DFT results

## MgCd₃Se₃Te (Amm2), on the lattice of MgZn3Se3Te
HSE results
remark: doubtful: a control may not isolate what it is meant to, or may not be quite as described
theoretical band gap: 1.78 eV

## Ba₃Sr₂CaPd₃Ag₃ (C2), +2% biaxial strain in the (100) plane, other dimensions held
TM results
theoretical band gap: 0.00 eV

## C15 PuPt₂
HISS results
theoretical band gap: 0.00 eV
expt.: band gap 0 eV (MgCu2 type, metallic, no gap)

## Co2NiCu2 (C2/m), -2% uniaxial strain along [010]
PBEsol+DMFT results
theoretical band gap: 0.00 eV

## zinc telluride, +2.4% shear strain between [110] and [001]
HSE results
theoretical band gap: 2.07 eV
expt.: unstrained ZnTe (F-43m): band gap 2.26 eV (bulk)

## zinc-blende mercury selenide (F-43m)
SCAN0 results
theoretical band gap: 0.45 eV
expt.: band gap 0.0 eV (zero-gap material)

## Cr₃Fe (Cmcm), -1.6% biaxial strain in the (001) plane
PBEsol+DMFT results
theoretical band gap: 0.00 eV

## Cs₂Au₂SeS₅ (C2)
HSE results
theoretical band gap: 2.90 eV

## bismuth sulfobromide (P3m1)
r²SCAN results
theoretical band gap: 1.94 eV
expt.: BiSBr (SbSI type, Pnma): band gap 1.88 eV

## Ta₂VPd₉ (P4/mmm)
PBEsol+DMFT results
theoretical band gap: 0.00 eV

## 8H-silicon carbide, +3.6% shear strain between [11-20] and [1-100]
HSE results
theoretical band gap: 2.36 eV
expt.: unstrained SiC (8-layer polytype, P63mc): band gap 2.8 eV (optical)

## Hf₃WCo₂Ge₃ (Amm2)
TASK results
theoretical band gap: 0.00 eV

## Sc₄S₂TeSeCl₄ (Cm)
HSE06+D3 results
theoretical band gap: 1.73 eV

## SnMo₂Se₈ (P-3m1)
HSE03+SOC results
theoretical band gap: 0.00 eV

## pyrite-type SnO2 (Pa-3)
revTPSS results
theoretical band gap: 1.12 eV
expt.: SnO2 (rutile, P42/mnm): band gap 3.6 eV (single crystal)

## ordered W₀.₅Mo₀.₅O₃, 2D sheet
GLLB-SC results
theoretical band gap: 3.08 eV